formula, symmetry, case, theory, volume [Å³/atom], measured
tetragonal Pt-Au-In compound Pt2AuIn, "I4/mmm, tetragonal", -, PBEsol, 16.5, -
tetragonal At4 Cd1 Mg1, "I-4, tetragonal", 3/3 SL, r²SCAN, 46.3, -
vanadium aluminum carbide MAX phase, -, -, BEEF-vdW, 12.0, -
tetragonal Ta-Nb-Au-Ag compound TaNbAu8Ag2, "P4/mmm, tetragonal", 2/2 SL, PBEsol, 16.9, -
tetragonal Hf-Ag compound HfAg, "P4/nmm, tetragonal", -, r²SCAN, 19.2, -
tetragonal Ta-Nb-Co compound TaNb3Co4, "I4mm, tetragonal", -, r2SCAN+rVV10, 14.0, -
tetragonal NdPt2Si2 (neodymium platinum silicide), "I4/mmm, tetragonal", -, PBEsol, 17.2, -
KNaTe, P4/nmm, -, HSE06, 35.1, KNaTe (Pnma): volume 33.78 Å³/atom (diffraction)
LaYIr2AlGa2, Cm, 2 + 2 superlattice, r²SCAN, 19.8, -
tetragonal LuScSe4 (lutetium scandium selenide), "P4mm, tetragonal", 3/3 SL, r²SCAN, 21.2, -
hexagonal PdPtTe2 (palladium platinum telluride), "P-6m2, hexagonal", 4/4 SL, SevenNet-l3i5 (machine-learned potential), 22.5, -
orthorhombic S3 Ta1 Te1, "Ama2, orthorhombic", -, PBEsol, 25.5, -